Simulation summary

crystal, symmetry, system, theory, remark, result, experimental value
Zr2NbB6, P6/mmm, -, r2SCAN, -, shear modulus μ 228 GPa; Young's modulus E 529 GPa, -
Ba7B4S13, No. 15, -, r2SCAN+rVV10, -, cell volume per atom 25.6 Å³/atom, volume = 25.84 Å³/atom (diffraction)
Cr2F5, No. 15, -, HSE06, -, "calculated smallest direct band-gap energy Eg,dir 2.58 eV", -
Ni3CrTe4, No. 215, -, r2SCAN, -, site magnetic moment (max.) 2.72 μB; saturation magnetisation μ_0M_s 0.00 T; spin polarization ratio at the Fermi energy (absolute value) 0.00 %; ferromagnetic stabilization energy relative to the lowest competing magnetic order -11 meV per magnetic atom, -
MgZr3N, Cmcm, (010) surface, r2SCAN, -, WF 3.44 eV, -
BiSc3S6, P21/m, -, r2SCAN+rVV10, -, average electron effective mass 1.17 m_0, -
Th2Si3, No. 44, -, r2SCAN, -, cell volume per atom 23.5 Å³/atom, -
CrAl7, Fm-3m, no spin, r2SCAN, -, cell volume per atom 15.0 Å³/atom, -
Cu16Hg7CdGe8S32, Cm, -, r2SCANh, -, calculated energy gap 1.11 eV, -
Rb5O2, C2/c, -, r2SCAN+rVV10, -, bulk modulus K 6 GPa, -
CaHfN2, R-3m, -, r2SCAN, -, "calculated smallest direct band-gap energy Eg,dir 1.66 eV", -
CaRhAu, Imma, (011) surface, r2SCAN, -, WF 2.98 eV, -
Bi8Ge7NbTe20, No. 8, -, r2SCAN+rVV10, the magnetic order is undecided, total magnetic moment per atom 0.08 Bohr magnetons per atom, -
Ru2Ge, No. 62, (210) face, r2SCAN, -, WF 4.79 eV, -
Ge5Te6, No. 166, -, optB86b-vdW, -, density 6.25 g/cm³; ΔE vs. competing phases 14 meV per atom; electronic DOS g(EF) 0.58 per eV per atom, -
Ba15VP48, No. 1, -, r2SCAN+rVV10, -, cell volume per atom 24.7 Å³/atom, -
BaZnO2, No. 152, -, r2SCAN, -, high-frequency dielectric constant ε∞ (r2SCAN) 3.88, -
Mg5SeS4, No. 139, -, a fit to the RPA's screening (on r2SCAN's bands), -, inverse screening length μ 1.27 Å⁻¹, -
Hf3MnFe8, No. 156, -, r2SCAN, -, formation energy -0.19 eV atom⁻¹, -
AgTa3O8, No. 72, -, HSE06, -, calculated energy gap 3.71 eV, -
AsTeS2, No. 1, -, r2SCAN, -, cell volume per atom 33.3 Å³/atom, -
Zr2GeTe, No. 160, -, r2SCAN+rVV10, -, formation energy -0.99 eV atom⁻¹, -
TlAg7B24O40, No. 1, -, r2SCANh, -, total magnetic moment per atom 0.00 Bohr magnetons per atom, -
PtSi64, R-3m, interstitial N, r2SCAN, may include the filling of a band, binding energy (BE) of one additional N atom 0.15 eV, -
La4Au2O, No. 227, -, r2SCAN+rVV10, -, shear modulus μ 24 GPa; Young's modulus E 65 GPa, -
Ti9In3O2, P-3m1, no spin, r2SCAN, -, cell volume per atom 15.5 Å³/atom, -
LiGdTe2, No. 166, -, r2SCAN+rVV10, -, cell volume per atom 28.9 Å³/atom, -
MgTe2O5, No. 60, -, r2SCAN+rVV10, -, cell volume per atom 14.3 Å³/atom, "volume = 14.44 Å³/atom (295 K, diffraction)"
portlandite Ca(OH)2, -, -, HSE06, -, "calculated smallest direct band-gap energy Eg,dir 6.13 eV", -
TeSe3O, No. 1, -, DD-r2SCANH with spin-orbit coupling, -, calculated energy gap 1.81 eV, -
CeAgSb2, No. 129, -, r2SCAN, -, cell volume per atom 26.1 Å³/atom, volume = 25.53 Å³/atom (diffraction)
Ba2GaGeN, P21/m, -, r2SCAN, -, bulk modulus K 44 GPa, -